## perovskite potassium cobalt fluoride
DFT-HSE06 results
high-frequency relative permittivity: 2.26
refraction index: 1.50
Δn: 0.000
sub-gap reflectivity R: 0.040
electronic dipole polarizability: 4.73 Å³ per formula unit
measured: electronic permittivity = 2.18 (infrared reflectivity fit), refractive index = 1.475 (at 589 nm)

## cubic perovskite cesium manganese chloride
r²SCAN+U+rVV10 and HSE06 results
high-frequency relative permittivity: 3.15
ionic permittivity: 5.81
refraction index: 1.78
Δn: 0.000
sub-gap reflectivity R: 0.078
electronic dipole polarizability: 13.2 Å³ per formula unit
measured: CsMnCl3 (I, R-3m): refractive index = 1.692 (at 643.3 nm, in the basal plane)

## Ca2Sn3O8 in P63mc
DFT-r2SCAN results
high-frequency relative permittivity: 3.45
ionic permittivity: 5.48
refraction index: 1.86
Δn: 0.179
sub-gap reflectivity R: 0.090
electronic dipole polarizability: 19.8 Å³ per formula unit

## NiInGaO4 in Imma
r²SCAN+U and HSE06 results
high-frequency relative permittivity: 4.02
ionic permittivity: 5.52
refraction index: 2.00
Δn: 0.034
sub-gap reflectivity R: 0.112
electronic dipole polarizability: 9.41 Å³ per formula unit

## Lu$_2$TiO$_5$ in C2/c, no. 15
DFT-r2SCAN results
remark: has imaginary modes
high-frequency relative permittivity: 4.70
refraction index: 2.17
Δn: 0.093
sub-gap reflectivity R: 0.136
electronic dipole polarizability: 13.2 Å³ per formula unit
max. polar LO freq.: 735 cm^-1

## brannerite cadmium metavanadate
DFT-HSE06 results
high-frequency relative permittivity: 4.87
refraction index: 2.21
Δn: 0.265
sub-gap reflectivity R: 0.142
electronic dipole polarizability: 14.4 Å³ per formula unit

## Ca$_2$ZnAs$_2$ in Cmc2$_1$, no. 36
DFT-HSE06 results
high-frequency relative permittivity: 8.77
refraction index: 2.96
Δn: 0.037
sub-gap reflectivity R: 0.245
electronic dipole polarizability: 20.4 Å³ per formula unit

## copper hydrogen phosphate in R-3, no. 148
r²SCAN and HSE06 results
high-frequency relative permittivity: 2.59
ionic permittivity: 2.18
refraction index: 1.61
Δn: 0.026
sub-gap reflectivity R: 0.054
electronic dipole polarizability: 6.81 Å³ per formula unit

## SrZnIrO$_5$ in C2/c, no. 15
r²SCAN and HSE06 results
high-frequency relative permittivity: 6.69
ionic permittivity: 17.0
refraction index: 2.59
Δn: 0.307
sub-gap reflectivity R: 0.196
electronic dipole polarizability: 16.3 Å³ per formula unit

## Zr(PO$_4$)F in C2/c, no. 15
DFT-r2SCAN results
high-frequency relative permittivity: 2.94
ionic permittivity: 6.65
refraction index: 1.71
Δn: 0.114
sub-gap reflectivity R: 0.069
electronic dipole polarizability: 9.09 Å³ per formula unit

## KAs$_4$O$_6$Cl in P6/mmm, no. 191
r²SCAN and r²SCAN+rVV10 results
high-frequency relative permittivity: 3.53
ionic permittivity: 8.13
refraction index: 1.88
Δn: 0.297
sub-gap reflectivity R: 0.093
electronic dipole polarizability: 22.7 Å³ per formula unit

## Ge2TeSe in R-3m
DFT-HSE06 results
high-frequency relative permittivity: 46.5
refraction index: 6.82
Δn: 0.124
sub-gap reflectivity R: 0.554
electronic dipole polarizability: 21.8 Å³ per formula unit